First-principles data

- orthorhombic Ge2SSe in Pmn2_1, orthorhombic: HSE06@PBE calculated band gap 1.2 eV; vs experiment: Ge2SSe (alloy, Pnma): band gap = 1.28 eV (optical absorption)
- S3MoO12 in R-3: DFT (PBE) volume 10 Å³/atom
- cubic Ba2SnTiO6 (barium tin titanium oxide) in Fm-3m, cubic: DFT (PBEsol) mean electron mass 0.47 m_e
- orthorhombic PtNiSi2 (platinum nickel silicide) in Pmc2_1, orthorhombic, (001) biaxial strain, ε = -0.75%: RPBE density of states at the Fermi level 0.234 states/eV per atom
- Zr2HfSnTe8 (zirconium hafnium tin telluride), two-dimensional (2D) nanosheet, biaxial strain ε∥ = +1.6%: DFT (PBEsol) work function 5.2 eV
- As2S3 in C2/m, on the lattice of As2Se3: PBE+D3(BJ) mean distance to the nearest neighbour 2.400 Å, mean distance from the S site to its first shell of neighbours 2.620 Å
- Zn3SeTe2 in I-4m2: Stillinger-Weber (force field) volume 26 Å³/atom
- PtMoSe4 (platinum molybdenum selenide), two-dimensional (2D) nanosheet: WC density of states within about 0.2 eV of the Fermi level 0.821 states/eV per atom